cubic Ba₂TiSnS₆ (Fm-3m)
functional: GGA-PBEsol
Poisson's ratio (Hill): 0.289
longitudinal sound velocity v_l (polycrystalline): 5.098 km/s
shear sound speed (polycrystalline): 2.776 km/s
elastic-constant Debye temperature T_D: 323.2 K

cubic TaFe₂In (Fm-3m)
functional: HSE06
Poisson's ratio (Hill): 0.229
longitudinal sound velocity v_l (polycrystalline): 5.876 km/s
shear sound speed (polycrystalline): 3.485 km/s
elastic-constant Debye temperature T_D: 477.7 K

cubic TaNb₆Pd (Pm-3)
functional: GGA-PBEsol
Poisson's ratio (Hill): 0.359
longitudinal sound velocity v_l (polycrystalline): 5.213 km/s
shear sound speed (polycrystalline): 2.447 km/s
elastic-constant Debye temperature T_D: 316.4 K

cubic TiN (Pm-3m)
functional: GGA-PBEsol
Poisson's ratio (Hill): 0.321
longitudinal sound velocity v_l (polycrystalline): 8.708 km/s
shear sound speed (polycrystalline): 4.468 km/s
elastic-constant Debye temperature T_D: 662.4 K
experimental value: TiN (B1, Fm-3m): Debye temperature = 636 K (calorimetric, computed per mole of metal atoms only, low-temperature specific heat); TiN (Fm-3m): Poisson's ratio = 0.19 (polycrystal, 298 K), longitudinal speed of sound = 9.4 km/s (Brillouin scattering), transverse speed of sound = 5.72 km/s (Brillouin scattering)

cubic AlAs, at 6 GPa
functional: GGA-PBEsol
Poisson's ratio (Hill): 0.322
longitudinal sound velocity v_l (polycrystalline): 6.130 km/s
shear sound speed (polycrystalline): 3.140 km/s
elastic-constant Debye temperature T_D: 377.6 K
experimental value: AlAs (F-43m) at ambient pressure: longitudinal speed of sound = 5.7 km/s (approximate, derived from GaAs/AlAs superlattice line frequencies with elastic model, along growth axis, Raman folded acoustic phonons); AlAs (sphalerite, F-43m) at ambient pressure: Debye temperature = 417 K; AlAs (zincblende, F-43m) at ambient pressure: Poisson's ratio = 0.3

cubic KTlGeCl₆ (F-43m)
functional: LDA+SOC
Poisson's ratio (Hill): 0.287
longitudinal sound velocity v_l (polycrystalline): 3.204 km/s
shear sound speed (polycrystalline): 1.750 km/s
elastic-constant Debye temperature T_D: 203.9 K

monoclinic NiAgCu₂ (P2/m)
functional: GGA-PBEsol
Poisson's ratio (Hill): 0.347
longitudinal sound velocity v_l (polycrystalline): 4.958 km/s
shear sound speed (polycrystalline): 2.399 km/s
elastic-constant Debye temperature T_D: 346.3 K

Rb2MgZnF6 (Fm-3m)
functional: GGA-PBEsol
Poisson's ratio (Hill): 0.271
longitudinal sound velocity v_l (polycrystalline): 5.361 km/s
shear sound speed (polycrystalline): 3.005 km/s
elastic-constant Debye temperature T_D: 417.1 K

tetragonal MgMnNi₄Au₂N₂ (I4/mmm)
functional: optPBE-vdW
remark: not the ground state
Poisson's ratio (Hill): 0.335
longitudinal sound velocity v_l (polycrystalline): 4.943 km/s
shear sound speed (polycrystalline): 2.461 km/s
elastic-constant Debye temperature T_D: 357.6 K

cubic GaN, at 6 GPa
functional: GGA-PBEsol
Poisson's ratio (Hill): 0.285
longitudinal sound velocity v_l (polycrystalline): 7.529 km/s
shear sound speed (polycrystalline): 4.130 km/s
elastic-constant Debye temperature T_D: 615.8 K
experimental value: GaN (P63mc): Poisson's ratio = 0.23 (biaxial strain, survey of literature data, x-ray lattice strain); GaN (P63mc) at ambient pressure: transverse speed of sound = 4.44 km/s (from the single-crystal elastic constants); GaN (wurtzite, P63mc) at ambient pressure: longitudinal speed of sound = 8 km/s, Debye temperature = 636 K (0 K, from elastic constants, derived from measured elastic constants)

ScB3N4 (P-43m)
functional: GGA-PBEsol
Poisson's ratio (Hill): 0.380
longitudinal sound velocity v_l (polycrystalline): 10.11 km/s
shear sound speed (polycrystalline): 4.442 km/s
elastic-constant Debye temperature T_D: 754.8 K

LuCu4In (F-43m)
functional: r²SCAN
Poisson's ratio (Hill): 0.281
longitudinal sound velocity v_l (polycrystalline): 4.514 km/s
shear sound speed (polycrystalline): 2.493 km/s
elastic-constant Debye temperature T_D: 335.3 K
experimental value: Debye temperature = 305 K (calorimetric, relaxation calorimetry)

orthorhombic Hf₂ZrN (Cmmm)
functional: GGA-PBEsol
Poisson's ratio (Hill): 0.286
longitudinal sound velocity v_l (polycrystalline): 4.651 km/s
shear sound speed (polycrystalline): 2.546 km/s
elastic-constant Debye temperature T_D: 327.5 K

Ag3SbO4 (P-43n)
functional: HISS
Poisson's ratio (Hill): 0.415
longitudinal sound velocity v_l (polycrystalline): 3.687 km/s
shear sound speed (polycrystalline): 1.402 km/s
elastic-constant Debye temperature T_D: 189.4 K

cubic YGaF₆ (Fm-3m)
functional: GGA-PBEsol
Poisson's ratio (Hill): 0.318
longitudinal sound velocity v_l (polycrystalline): 6.577 km/s
shear sound speed (polycrystalline): 3.399 km/s
elastic-constant Debye temperature T_D: 443.7 K

cubic KRb₂P (Fm-3m)
functional: r²SCAN
Poisson's ratio (Hill): 0.343

rocksalt YAs
functional: LDA
Poisson's ratio (Hill): 0.229
longitudinal sound velocity v_l (polycrystalline): 5.312 km/s
shear sound speed (polycrystalline): 3.148 km/s
elastic-constant Debye temperature T_D: 364.0 K

RuCuBi2O6 (R3)
functional: r²SCAN
remark: not the ground state; doubtful
Poisson's ratio (Hill): 0.413
longitudinal sound velocity v_l (polycrystalline): 3.774 km/s
shear sound speed (polycrystalline): 1.450 km/s
elastic-constant Debye temperature T_D: 210.2 K

NaRa2O6I (Fm-3m)
functional: GGA-PBEsol
Poisson's ratio (Hill): 0.260
longitudinal sound velocity v_l (polycrystalline): 4.319 km/s
shear sound speed (polycrystalline): 2.458 km/s
elastic-constant Debye temperature T_D: 329.2 K

orthorhombic ScZr₂N (Cmmm)
functional: GGA-PBEsol
Poisson's ratio (Hill): 0.323
longitudinal sound velocity v_l (polycrystalline): 5.456 km/s
shear sound speed (polycrystalline): 2.790 km/s
elastic-constant Debye temperature T_D: 357.0 K

cubic Ti₃MgC (Pm-3m)
functional: r²SCAN
Poisson's ratio (Hill): 0.198
longitudinal sound velocity v_l (polycrystalline): 8.484 km/s
shear sound speed (polycrystalline): 5.207 km/s
elastic-constant Debye temperature T_D: 688.4 K

YAlF6 (Fm-3m)
functional: GGA-PBEsol
Poisson's ratio (Hill): 0.308
longitudinal sound velocity v_l (polycrystalline): 7.125 km/s
shear sound speed (polycrystalline): 3.751 km/s
elastic-constant Debye temperature T_D: 499.0 K

cubic CdTe
functional: GGA-PBEsol
Poisson's ratio (Hill): 0.348
longitudinal sound velocity v_l (polycrystalline): 3.219 km/s
shear sound speed (polycrystalline): 1.552 km/s
elastic-constant Debye temperature T_D: 160.0 K
experimental value: Poisson's ratio = 0.4, longitudinal speed of sound = 3.35 km/s (zincblende), transverse speed of sound = 1.7 km/s (zincblende, 300 K), Debye temperature = 163 K (sphalerite, 0 K)

cubic TaAgCu₄ (F-43m)
functional: HSE06
Poisson's ratio (Hill): 0.296
longitudinal sound velocity v_l (polycrystalline): 4.811 km/s
shear sound speed (polycrystalline): 2.591 km/s
elastic-constant Debye temperature T_D: 362.3 K

cubic Sr₈RuRh₃ (Pm-3m)
functional: HSE06
Poisson's ratio (Hill): 0.348
longitudinal sound velocity v_l (polycrystalline): 3.166 km/s
shear sound speed (polycrystalline): 1.530 km/s
elastic-constant Debye temperature T_D: 160.4 K

VMnAl2 (F-43m)
functional: GGA-PBEsol
Poisson's ratio (Hill): 0.343
longitudinal sound velocity v_l (polycrystalline): 7.051 km/s
shear sound speed (polycrystalline): 3.446 km/s
elastic-constant Debye temperature T_D: 495.3 K

Sr3InO (Pm-3m)
functional: BEEF-vdW
Poisson's ratio (Hill): 0.317

cubic Ca₄Ga₆O₁₃ (I-43m)
functional: GGA-PBEsol
Poisson's ratio (Hill): 0.370
longitudinal sound velocity v_l (polycrystalline): 5.947 km/s
shear sound speed (polycrystalline): 2.701 km/s
elastic-constant Debye temperature T_D: 362.0 K

rhombohedral CaCdBr₂ (R-3m)
functional: GGA-PBEsol
remark: doubtful: two programs disagree under PBEsol
Poisson's ratio (Hill): 0.271
shear sound speed (polycrystalline): 1.057 km/s
elastic-constant Debye temperature T_D: 106.7 K

cubic W₃Ru (Pm-3n)
functional: GGA-PBEsol
Poisson's ratio (Hill): 0.313
longitudinal sound velocity v_l (polycrystalline): 5.382 km/s
shear sound speed (polycrystalline): 2.808 km/s
elastic-constant Debye temperature T_D: 376.9 K

cubic MnGe₄ (Im-3m)
functional: PET-OMat-S (machine-learned potential)
Poisson's ratio (Hill): 0.167
longitudinal sound velocity v_l (polycrystalline): 3.997 km/s
shear sound speed (polycrystalline): 2.528 km/s
elastic-constant Debye temperature T_D: 313.6 K

ZrNi4Au (F-43m)
functional: GGA-PBEsol
Poisson's ratio (Hill): 0.297
longitudinal sound velocity v_l (polycrystalline): 5.489 km/s
shear sound speed (polycrystalline): 2.947 km/s
elastic-constant Debye temperature T_D: 419.1 K